First-principles data

Co2FeGa (space group #123) by HSE06 → formation energy per atom -0.32 eV per atom; vs observed: Co2FeGa (Fm-3m): formation enthalpy -103 kJ/mol, or -0.267 eV per atom (give or take 0.027, at 298 K, by direct synthesis calorimetry)
Al3GaS3Se3 (space group #146) by r²SCAN → elastic stiffness constant C13 48.75 GPa, elastic stiffness constant C33 168.5 GPa, elastic stiffness constant C44 38.43 GPa, Hill-averaged Poisson ratio 0.284, longitudinal acoustic velocity (polycrystalline average) 6.003 km s⁻¹, isotropic aggregate VS 3.296 km s⁻¹